Compound; Symmetry; System; Functional; Remark; Result; lab value
HfZrSiO6; P3m1; -; vdW-DF-cx; doubtful; hole mass (harmonic mean over directions) 1.353 m_e; -
ordered InP0.875As0.125; Cm, no. 8; -3% biaxial strain in the (010) plane; r²SCAN; -; "hole mass (harmonic mean over directions) 0.185 m_e; energy relative to the unstrained cell 20.04 meV/atom; mean in-plane stress, positive in tension -4.114 GPa"; -
Cd2 Mg1 O6 Sn3; P4mm, no. 99; at 1.5 GPa; PBE+D3(BJ); -; hole mass (harmonic mean over directions) 0.802 m_e; -
chalcopyrite ZnGeAs2; I-42d, no. 122; -; PBE+D3(BJ); doubtful: the gap is so narrow that the bands may be inverted; hole mass (harmonic mean over directions) 0.043 m_e; hole mass = 0.4 m_e (chalcopyrite)
Al1 O6 Y3; Cm, no. 8; -; r2SCAN+D3(BJ)-ATM; doubtful; hole mass (harmonic mean over directions) 1.403 m_e; -
Sn2SSe3; P-3m1; -0.5% biaxial strain in the (0001) plane; PBE+D3; -; "hole mass (harmonic mean over directions) 0.604 m_e; energy relative to the unstrained cell 0.469 meV/atom; mean in-plane stress, positive in tension -0.582 GPa"; -
Sn3GeSi2N8; Pm; +2.4% biaxial strain in the (001) plane; PBEsol; doubtful; hole mass (harmonic mean over directions) 1.635 m_e; -
Ge3 O4 Se2; C2, no. 5; -; PBE; doubtful; hole mass (harmonic mean over directions) 1.586 m_e; -
Fe1 Na1 O6 Y2; R-3, no. 148; +3% uniaxial strain along [0001], other dimensions held; PBEsol; -; "hole mass (harmonic mean over directions) 3.813 m_e; largest spin moment on one atom 2.390 μB; energy relative to the unstrained cell 3.920 meV/atom; uniaxial stress, positive in tension 3.989 GPa"; -
Cd1 Te3 Zn2; P6_3mc, no. 186; -; PBE; -; hole mass (harmonic mean over directions) 0.177 m_e; -
Bi2 Ca1 Mg2; P-3m1, no. 164; +0.5% biaxial strain in the (0001) plane; PBE; -; hole mass (harmonic mean over directions) 0.095 m_e; unstrained Bi2 Ca1 Mg2 (P-3m1): hole mass = 0.46 m_e (single crystal, density-of-states mass from room-temperature Seebeck and Hall data)
8H-SiC; -; +1.5% biaxial strain in the (10-10) plane; PBEsol; -; "hole mass (harmonic mean over directions) 0.625 m_e; energy relative to the unstrained cell 7.680 meV/atom; mean in-plane stress, positive in tension 7.806 GPa"; unstrained SiC (4H, P63mc): hole mass = 1 m_e (300 K)
Ba2SnTiO6; P4/mmm; +1% biaxial strain in the (110) plane; r²SCAN; doubtful; hole mass (harmonic mean over directions) 1.429 m_e; -
ordered Sn0.5Si0.25Ge0.25O2; Pmmm, no. 47; +1% biaxial strain in the (001) plane; AM05; -; "hole mass (harmonic mean over directions) 1.756 m_e; energy relative to the unstrained cell 3.716 meV/atom; mean in-plane stress, positive in tension 5.371 GPa"; -
t-ZrO2; -; -2.4% biaxial strain in the (110) plane; revPBE; doubtful; hole mass (harmonic mean over directions) 1.436 m_e; -
Ge1 Se6 Sn2; P-31m, no. 162; -; r2SCAN+D3(BJ); -; hole mass (harmonic mean over directions) 0.405 m_e; -
ordered GeS0.5Te0.5; Cm, no. 8; -; GLLB-SC; doubtful; hole mass (harmonic mean over directions) 0.089 m_e; -
S3 Si1 Zn1; Cc, no. 9; +1.5% uniaxial strain along [001]; PBEsol; doubtful; hole mass (harmonic mean over directions) 1.442 m_e; -
Al2 In1 O6 Sc1; R3, no. 146; -3% biaxial strain in the (0001) plane, other dimensions held; PBEsol; doubtful; hole mass (harmonic mean over directions) 2.019 m_e; -
Al2 La1 Lu1 O6; I-42m, no. 121; -; PBE+D4; -; hole mass (harmonic mean over directions) 1.046 m_e; -
GeSi2O6; C2; -1.2% uniaxial strain along [001]; LDA; doubtful; hole mass (harmonic mean over directions) 2.972 m_e; -
C1 Hf1 Li4 O6; C2, no. 5; -; PBEsol; doubtful; hole mass (harmonic mean over directions) 2.255 m_e; -
Cd4HgZnS6; Cm; -; LDA; -; hole mass (harmonic mean over directions) 0.193 m_e; -
Al1 Fe1 N2 O8; C2, no. 5; -; PBE; doubtful; hole mass (harmonic mean over directions) 3.386 m_e; -